Computed values

Formula & Symmetry & System & Functional & Energy of formation [eV/atom] & experiment \\
\hline
B3 Cd2 O6 & I-43m, no. 217 & - & r2SCAN & -2.16 & - \\
Al1 Br1 Se2 Tl2 & Cmme, no. 67 & - & HSE06+D3 & -0.82 & - \\
hexagonal lanthanum chloride & P6$_{3}$/m, no. 176 & - & r2SCAN & -2.79 & formation enthalpy = -1104 kJ/mol, or -2.861 eV/atom \\
Rb2Li3InO4 & Ibam & - & r2SCAN & -1.74 & - \\
Tl$_{2}$O (thallium(I) oxide) & R-3m, no. 166 & - & r²SCAN+rVV10 & -0.68 & Tl2O (hexagonal, R-3m): formation enthalpy = -178 kJ/mol (298 K) \\
La1 Pd3 & P6$_{3}$/mmc, no. 194 & - & r2SCAN & -0.78 & - \\
Co1 Pr1 Sb2 & P4/nmm, no. 129 & - & r2SCAN & -0.69 & - \\
BiAs & R3m & - & r²SCAN+rVV10 & -0.05 & - \\
BaHgI & P-3m1 & no spin & vdW-DF-cx & -1.09 & - \\
Al1 Pd1 Sm1 & P-62m, no. 189 & - & r2SCAN & -0.87 & - \\
Al1 Pt3 & Pm-3m, no. 221 & - & PBE & -0.68 & Al1 Pt3 (P4/mbm): formation enthalpy = -280 kJ/mol (quoted from the de Boer 1988 and Pretorius 1991 compilations) \\
Au1 Lu8 Na7 S16 & C2, no. 5 & - & r2SCAN & -2.00 & - \\